Calculated properties

| Formula | Space group | Case | experiment | Theory | Remark | Result |
|---|---|---|---|---|---|---|
| Ti4PtNiAl6 | Imm2 | +0.5% biaxial strain in the (001) plane | - | DFT (r2SCAN) | - | lattice constant a 3.906 Å; length of lattice vector b 3.926 Å; unit-cell parameter c 23.69 Å; density ρ 5.551 g/cm³; mean nearest-neighbor separation 2.720 Å; shortest Ti–X distance (X in the first shell) 2.689 Å |
| laitakarite (Bi4Se3) | - | +2.4% uniaxial strain parallel to [11-20] | - | r2SCAN+D3(BJ) | - | energy relative to the unstrained structure 2.842 meV per atom; longitudinal stress in uniaxial tension (+) or compression (−) 1.226 GPa |
| orthorhombic Ta5VRhSb | No. 25 | - | - | DFT-PBEsol | - | incompressibility 211 GPa |
| GeSiCSn | I212121 | - | - | GW (G0W0@r2SCAN) | - | computed bandgap energy 0.9 eV |
| cubic BaAlBr6 | No. 225 | - | - | MACE-MPA-0 (machine-learned potential) | - | ΔHf -1.4 eV/atom |
| tetragonal Ta6VCrMn8 | No. 139 | - | - | DFT (r2SCAN) | - | incompressibility 255 GPa |
| cubic Hg7In | No. 225 | - | - | HISS | - | computed bandgap energy 0.0 eV |
| trigonal W2TiS2Se4 | No. 156 | - | - | HSE12 | - | computed bandgap energy 0.0 eV |
| C15 PuAl2 | - | - | - | WC | not the ground state | spin polarization P close to the Fermi level 77.05 %; largest local magnetic moment (spin contribution) 4.960 Bohr magnetons |
| monoclinic Cd2SnZn2Te5 | No. 8 | - | - | DFT-PBEsol | doubtful: the cells may differ in a second way, such as a distortion that only some of them made, so their differences needn't come from the stated change | computed bandgap energy 0.8 eV |
| Ruddlesden-Popper Ba2ZrO4 | - | +2% uniaxial strain parallel to [001] | unstrained Ba2ZrO4 (I4/mmm): volume = 17.16 Å³/atom (diffraction) | OFR2 | - | cell volume per atom 17 Å^3/atom |
| hexagonal Mg2ZnBN3 | No. 194 | - | - | hybrid DFT (HSE06) | - | lattice constant a 3.453 Å; unit-cell parameter c 16.46 Å; density ρ 3.259 g/cm³; mean nearest-neighbor separation 1.739 Å; shortest Mg–X distance (X in the first shell) 2.092 Å; distance from Mg to its farthest first-shell neighbor 2.109 Å |
| tetragonal Sc4RuAg3 | No. 123 | - | - | vdW-DF2 | - | ΔHf -0.4 eV/atom |
| orthorhombic TiWAs2 | No. 26 | - | - | PET-OMat-S (machine-learned potential) | - | lowest Γ-point phonon frequency excluding acoustic modes (imaginary reported as negative) 104.1 1/cm |
| hexagonal TiAuAl | No. 194 | biaxial ε∥ = +0.75%, (10-10) plane | - | EAM (force field) | - | energy relative to the unstrained structure 0.860 meV per atom; average of the two in-plane principal stresses (tension taken as positive) 1.018 GPa |
| orthorhombic KAu2As | No. 63 | - | - | DFT (r2SCAN) | - | density ρ 7.327 g/cm³; mean nearest-neighbor separation 2.685 Å; lattice constant a 4.739 Å; length of lattice vector b 13.66 Å; unit-cell parameter c 7.115 Å; average distance from the K site to its 16 nearest neighbors 3.821 Å |